According to HSE, Ca9Si4O16(O2) (space group P21/c) has a formation energy per atom of -3.0 eV/atom.
According to r²SCAN, a (001)-oriented surface of Ti2Zn3O7 (space group Cmc21) (remark: may be polar) has a specific surface energy of 2.3 J m-2.
At the r2SCAN+D4 level, a (201)-oriented surface of As2Se2S (space group Pnma) shows a specific surface energy of 0.2 J m-2.
At the r2SCAN+rVV10 level, Mo3Te4 (space group R-3) shows a calculated band gap of 0.0 eV. In experiments on it, the band gap is 0 eV (hR15, a metal, no gap).
According to r²SCAN, Ca8PbSn3O16 (space group P2/m) has a K0 of 129 GPa.
According to r²SCAN, Pt2Ir5Ni2 (space group P-3m1) has a calculated density of 19.56 g/cm³, a signed distance to the hull of all other phases (positive above) of 34 meV atom⁻¹, an atomization energy per atom of 6.28 eV/atom and a DOS at EF of 0.82 per eV per atom.
According to vdW-DF3-opt2, AlGeTe (space group R-3m) has an atomic volume of 28 Å³ per atom.
At the r²SCAN level, Ta2O5 (space group C2/m) shows an atomic volume of 13 Å³ per atom. In the lab, Ta2O5 (Pmmm) shows a volume of 12.73 Å³/atom (diffraction).
At the HSE level, HfSi5N8 (space group Pnma) shows a formation energy per atom of -1.2 eV/atom.
According to r²SCAN, BiY4Se4 (space group I4/m) has a calculated band gap of 0.0 eV.
At the r²SCAN level, SnZn8Mg63N48 (space group P1) shows a calculated density of 3.15 g/cm³ and an atomization energy per atom of 3.70 eV/atom.
At the the study of doping limits (r2SCAN+rVV10, against HSE06's band edges) level, In6AlAs7 (space group Cm) shows a p-type doping limit above the VBM of -0.47 eV and an n-type doping limit below the CBM of -0.96 eV.